Simulation summary

| formula | space group | system | theory | remark | result | experimental value |
|---|---|---|---|---|---|---|
| PtNi | P-6m2, hexagonal | - | LDA (VWN) | - | mean density of states in a window of roughly ±0.2 eV centred on E$_{F}$ 1.737 states/eV per atom; average electron speed at the Fermi level 2.422 10⁵ m/s; spin polarization ratio near the Fermi energy -73.03 %; maximum spin magnetic moment on a single atom 0.799 Bohr magnetons | Ni0.5Pt0.5 (alloy, Fm-3m): ordered moment = 0.28 μB (for Ni, magnetic diffuse neutron scattering) |
| MnCdO$_{2}$ | P4/mmm, tetragonal | in the MgCdO$_{2}$ lattice | SCAN | - | mean density of states in a window of roughly ±0.2 eV centred on E$_{F}$ 0.052 states/eV per atom; spin polarization ratio near the Fermi energy 87.69 %; maximum spin magnetic moment on a single atom 4.570 Bohr magnetons | - |
| TaNbCN | P3m1, trigonal | +0.5% biaxial strain parallel to (0001) | LDA | - | mean density of states in a window of roughly ±0.2 eV centred on E$_{F}$ 0.419 states/eV per atom; average electron speed at the Fermi level 4.523 10⁵ m/s | - |
| ZrN (zirconium mononitride) | P6$_{3}$/mmc, hexagonal | uniaxial strain ε = +1% along [0001] | LDA | - | mean density of states in a window of roughly ±0.2 eV centred on E$_{F}$ 0.396 states/eV per atom; average electron speed at the Fermi level 4.576 10⁵ m/s; ΔE vs. the undeformed cell 2.157 meV per atom; uniaxial tensile stress (negative in compression) 5.198 GPa | - |
| AlB2-type vanadium diboride | P6/mmm, hexagonal | - | GGA-PBEsol | - | mean density of states in a window of roughly ±0.2 eV centred on E$_{F}$ 0.394 states/eV per atom; average electron speed at the Fermi level 5.032 10⁵ m/s | - |
| Au3Ag2Sn | C2/m | - | GGA-PBE | - | mean density of states in a window of roughly ±0.2 eV centred on E$_{F}$ 0.229 states/eV per atom | - |
| NbWS$_{4}$ | - | nanosheet, +1% in-plane biaxial strain | GFN1-xTB (tight binding) | - | mean density of states in a window of roughly ±0.2 eV centred on E$_{F}$ 0.842 states/eV per atom; ΔE vs. the undeformed cell 2.286 meV per atom; average in-plane stress (tensile positive) 0.957 N/m | - |
| PbSi$_{2}$ | C2/m, monoclinic | +1.6% biaxial strain parallel to (001) | vdW-DF-C09 | - | mean density of states in a window of roughly ±0.2 eV centred on E$_{F}$ 0.089 states/eV per atom | - |
| ordered HfGa$_{0.5}$Al$_{0.5}$ | Cmmm, orthorhombic | +1% biaxial strain parallel to (010) | GGA-PBE | - | mean density of states in a window of roughly ±0.2 eV centred on E$_{F}$ 0.736 states/eV per atom; ΔE vs. the undeformed cell 1.653 meV per atom; avg. in-plane stress (+ = tension) 1.526 GPa | - |
| ZrCo$_{2}$ | Fd-3m, cubic | +1% biaxial strain parallel to (001) | GGA-PBEsol | - | mean density of states in a window of roughly ±0.2 eV centred on E$_{F}$ 1.265 states/eV per atom; ΔE vs. the undeformed cell 2.466 meV per atom; avg. in-plane stress (+ = tension) 3.082 GPa | - |
| TiWAl6 | C2/m | +3% uniaxial strain along [010] | LAK | - | mean density of states in a window of roughly ±0.2 eV centred on E$_{F}$ 0.210 states/eV per atom | - |
| InSe (indium monoselenide) | P6$_{3}$/mmc, hexagonal | - | MS2 | - | mean density of states in a window of roughly ±0.2 eV centred on E$_{F}$ 0.360 states/eV per atom | - |
| AgMgSb | P4/nmm, tetragonal | in the KMgSb lattice | GGA-PBE | doubtful | mean density of states in a window of roughly ±0.2 eV centred on E$_{F}$ 0.206 states/eV per atom | - |
| GaAlB$_{2}$N$_{4}$ | P3m1, trigonal | under 4 GPa | PBE+D3(BJ) | - | mean density of states in a window of roughly ±0.2 eV centred on E$_{F}$ 0.359 states/eV per atom | - |
| SrTaNb2O6 | Amm2 | -3% biaxial strain in the (100) plane, other dimensions held | LDA | - | mean density of states in a window of roughly ±0.2 eV centred on E$_{F}$ 0.406 states/eV per atom; ΔE vs. the undeformed cell 36.40 meV per atom; avg. in-plane stress (+ = tension) -16.76 GPa | - |
| InTe$_{2}$ | P-3m1, trigonal | -2% biaxial strain parallel to (001) | GGA-PBE | - | mean density of states in a window of roughly ±0.2 eV centred on E$_{F}$ 0.598 states/eV per atom; ΔE vs. the undeformed cell 5.130 meV per atom; avg. in-plane stress (+ = tension) -1.272 GPa | - |
| PtPdCo2 | Pmmm | - | WC | - | mean density of states in a window of roughly ±0.2 eV centred on E$_{F}$ 1.223 states/eV per atom; average electron speed at the Fermi level 2.926 10⁵ m/s; spin polarization ratio near the Fermi energy -70.19 %; maximum spin magnetic moment on a single atom 1.934 Bohr magnetons | - |
| ordered Sn$_{0.5}$Ge$_{1.5}$Pb | I-4m2, tetragonal | uniaxial strain ε = +1.5% along [100] | GGA-PBEsol | - | mean density of states in a window of roughly ±0.2 eV centred on E$_{F}$ 0.138 states/eV per atom; ΔE vs. the undeformed cell 1.152 meV per atom; uniaxial tensile stress (negative in compression) 0.856 GPa | - |
| Sb | Pm-3m | at 4 GPa | GGA-PBEsol | doubtful | mean density of states in a window of roughly ±0.2 eV centred on E$_{F}$ 0.448 states/eV per atom | - |
| PtNi5 | Cmmm | +1% uniaxial strain along [001] | BLYP | - | mean density of states in a window of roughly ±0.2 eV centred on E$_{F}$ 1.618 states/eV per atom; spin polarization ratio near the Fermi energy -76.95 %; maximum spin magnetic moment on a single atom 0.679 Bohr magnetons | - |
| Li3SbTe4 | Pm-3m | - | rSCAN | doubtful | mean density of states in a window of roughly ±0.2 eV centred on E$_{F}$ 0.565 states/eV per atom | - |
| ordered Hf$_{0.5}$Ti$_{0.5}$Ge | Pmma, orthorhombic | - | GGA-PBE | - | mean density of states in a window of roughly ±0.2 eV centred on E$_{F}$ 0.482 states/eV per atom | - |
| ScAu$_{2}$ | I4/mmm, tetragonal | - | GGA-PBEsol | - | mean density of states in a window of roughly ±0.2 eV centred on E$_{F}$ 0.354 states/eV per atom; average electron speed at the Fermi level 5.751 10⁵ m/s | - |
| TbH2 | Fm-3m | -2.25% biaxial strain in the (111) plane, other dimensions held | GGA-PBEsol | not the ground state; doubtful: the cells may differ in a second way, such as a distortion that only some of them made, so their differences needn't come from the stated change | mean density of states in a window of roughly ±0.2 eV centred on E$_{F}$ 3.263 states/eV per atom | - |